First-principles data

Calculations on SnLaGe (space group #63) with r2SCAN yield a volume of 27.6 Å³ per atom. Calculations on rock-salt PbSe (space group Fm-3m) with r2SCAN+rVV10 yield a volume of 28.9 Å³ per atom. Experiment gives it a volume of 28.45 Å³/atom (120 K, diffraction). Calculations on SnFe3 (space group #221) with r2SCAN yield a volume of 14.0 Å³ per atom. Experimentally, SnFe3 (P63/mmc) has a volume of 13.98 Å³/atom (diffraction). With r2SCAN, we obtain for CoSnO3 (cobalt metastannate) (space group #161) a volume of 11.2 Å³ per atom. With PBE, we obtain for LiBF4 (space group P3121) a volume of 13.8 Å³ per atom. Measurements on it find a volume of 12.67 Å³/atom (200 K, diffraction). Calculations on K2NaYF6 (space group Fm-3m) with PBE yield a volume of 17.6 Å³ per atom. Calculations on Cr2SiO5 (space group #15) with r2SCAN+U yield a volume of 9.2 Å³ per atom. With HSE06, we obtain for Na9Sm6NbO16 (space group P2/m) a volume of 14.2 Å³ per atom. Calculations on beta-cadmium indium selenide (space group #82) with r2SCAN+rVV10 yield a volume of 28.6 Å³ per atom. With r2SCAN+D4, we obtain for GeTe (space group P63/mmc) a volume of 26.9 Å³ per atom. When GeTe (Fm-3m) is measured, the volume is 26.81 Å³/atom (diffraction). Calculations on Pd3VTe4 (space group P-43m) with PBE yield a volume of 28.8 Å³ per atom. Calculations on Fe3CuNa2O8 (space group #6) with r2SCAN yield a volume of 11.4 Å³ per atom.